First-principles data

Crystal  Symmetry  Case  Theory  Remark  Result  measured
SnSi$_3$Ge$_4$  Amm2  -  DFT-PBE  -  volume 23.9 Å³ per atom  -
Ag$_2$MnSnS$_4$  I$\bar{4}$2m  (001)-plane biaxial strain: +2%  DFT (LDA)  -  largest spin moment on one atom 3.917 μB  -
Ba3Sn2  P43212  -1.5% uniaxial strain along [001]  DFT (LDA)  doubtful: the k-points may have missed a band edge, or a crossing of bands  mean electron mass 1.00 electron masses  -
PBr3  P63  -  PET-OMat-S+D3(BJ) (machine-learned potential)  -  volume 33.2 Å³ per atom  -
ThP  Pm$\bar{3}$m  -  r2SCAN+D3(BJ)-ATM  -  energy of formation -1.34 eV per atom  ThP (Fm-3m): formation enthalpy -83.2 kcal/mol (single crystal, 298 K)
Cu$_3$In$_2$AlO$_6$  P$\bar{3}$m1  (10$\bar{1}$0)-plane biaxial strain: -1%  SevenNet-l3i5 (machine-learned potential)  -  energy relative to the unstrained cell 2.254 meV/atom; mean in-plane stress, positive in tension -2.834 GPa  -
SrPbTi2O6  Imm2  -1.5% uniaxial strain along [001]  DFT-r2SCAN  doubtful  hole mass (harmonic mean over directions) 1.041 m_e  -
WMoS$_2$Se$_2$  Pm  (001)-plane biaxial strain: +2%  rev-vdW-DF2  -  calculated smallest direct gap 1.099 eV  WMoS2Se2 (alloy, P63/mmc): optical gap 1.74 eV (nanostructure, UV-Vis absorbance)